Computed values

CoNiIn3 [C222]; DFT (LDA); atomic volume 17 A^3/atom
ScRuN [P4/mmm]; DFT (r2SCAN); atomic volume 12 A^3/atom
Cu16Fe6O17 [C2]; hybrid DFT (HSE06); atomic volume 15 A^3/atom
PrB2O4Cl [P21]; r²SCAN+rVV10; atomic volume 13 A^3/atom [experiment: PrB2O4Cl (P-1): volume 13.12 Å³/atom (diffraction)]
Na2BaMn(PO4)2 [P-3m1]; r²SCAN+U; atomic volume 13 A^3/atom
V14Fe3B2 [Cmmm]; DFT (r2SCAN); atomic volume 12 A^3/atom
HgNi4O5 [R-3m]; r²SCAN+U; atomic volume 10 A^3/atom
Cr3OsO6F2 [Immm]; r²SCAN+rVV10; atomic volume 10 A^3/atom
V9InSn2 [P4_2/mmc]; DFT (r2SCAN); atomic volume 16 A^3/atom
TcAu2Tl5 [P321]; DFT (r2SCAN); atomic volume 26 A^3/atom
Rh2WO6 [Pbcn]; r²SCANh; atomic volume 11 A^3/atom
Y2RuO5 [P2_1/c]; r²SCAN+rVV10; atomic volume 12 A^3/atom
Bi2RuO5 [P1]; r²SCAN+rVV10; atomic volume 14 A^3/atom
ordered TiGe0.25Si1.75 [I2_12_12_1]; DFT (r2SCAN); atomic volume 14 A^3/atom
BaCuGaP2 [Cccm]; DFT (r2SCAN); atomic volume 21 A^3/atom
Nb3Rh2As2 [P2_1/m]; r²SCAN+rVV10; atomic volume 16 A^3/atom
Al2NbO5 [P-1]; DFT (r2SCAN); atomic volume 10 A^3/atom
HfZr2N4 [Pnma]; DFT (r2SCAN); atomic volume 13 A^3/atom
ReCoCu2AuGe [I4/mmm]; DFT (r2SCAN); atomic volume 14 A^3/atom
Sc5Ge2 [Ibam]; DFT (r2SCAN); atomic volume 21 A^3/atom
Y2MoN4 [Fd-3m]; DFT (r2SCAN); atomic volume 14 A^3/atom
CoMoF7 [Imma]; r²SCAN+U+rVV10; atomic volume 15 A^3/atom
BiGeS4 [C2/m]; r²SCAN+rVV10; atomic volume 23 A^3/atom
Al3RuO6 [P2/c]; DFT (r2SCAN); atomic volume 9 A^3/atom